Computed values

PET-OMat-S (machine-learned potential) gives Sc6P2SbAs3 (space group Cm) a cell volume per atom of 20.8 Å^3/atom.

GGA-PBEsol predicts that Ge5STe4 (space group C2/m) has a cell volume per atom of 24.2 Å^3/atom.

r²SCAN+D3(BJ) gives Sn4TeS7 (space group P3m1) (+3% biaxial strain in the (0001) plane, other dimensions held) a hole effective mass (harmonic mean over directions) of 2.376 mₑ, an elastic strain energy of 19.82 meV atom⁻¹ and a mean in-plane stress σ_∥ (positive = tensile) of 4.035 GPa.

r²SCAN+D3(BJ) gives C8H6N2O2Te4 (space group P-1) (+3% biaxial strain in the (010) plane, other dimensions held) an elastic strain energy of 1.998 meV atom⁻¹ and a mean in-plane stress σ_∥ (positive = tensile) of 0.592 GPa.

evGW@r²SCAN gives C12H14Cl2N2O8 (space group P-1) (at 4.5 GPa) a calculated band gap E_g of 6.81 eV.

HSE06 hybrid DFT predicts that CrRh2In (space group I4/mmm) has a magnetic moment per atom of 0.00 Bohr magnetons per atom.

As measured, unstrained Ba2YNbO6 (Fm-3m) has a volume of 14.99 Å³/atom (diffraction). MACE-MPA-0+D3(BJ) (machine-learned potential) gives double perovskite Ba2YNbO6 (+0.5% uniaxial strain along [111]) a cell volume per atom of 15.4 Å^3/atom.

MACE-MPA-0 (machine-learned potential) gives Mn2Fe2Ge2N (space group C2/m) (remark: without LO-TO splitting) a highest optical phonon frequency at Γ of 453 cm-1.